Computed values

Within HSE06, Cs2MgSn3Se8 [P212121] (remark: it relaxed far from the starting structure) is found to have a calculated energy gap of 2.49 eV. In experiments on Cs2MgSn3Se8 (P212121), the band gap is 1.92 eV (orthorhombic).

P-phase NaNbO3 was studied in r2SCANh, where its calculated energy gap equals 3.74 eV. Measurements on it find a band gap of 3.4 eV (photoconductivity).

Within vdW-DF2, intermetallic Li3Al2 [R-3m, #166] is found to have a formation energy per atom of -0.26 eV/atom.

RbCoF3 (rubidium cobalt fluoride) [Pm-3m, #221] (geometry: r2SCAN-rVV10) was studied in PBEsol+U (remark: on the structure from r²SCAN+rVV10), where its ion-clamped dielectric constant equals 2.70. Experimentally, it has an electronic permittivity of 2.18 (infrared reflectivity fit).